Calculated properties

Li2CN2 (lithium carbodiimide) (I4/mmm, no. 139) by DFT-PBEsol => cell parameter a 3.658 Å, unit cell dimension c 8.694 Å, mass per unit volume 1.539 g cm⁻³, avg. NN distance rNN 1.563 Å; vs expt.: a = 3.687, c = 8.668 Å (diffraction), density = 1.51 g/cm³ (tetragonal)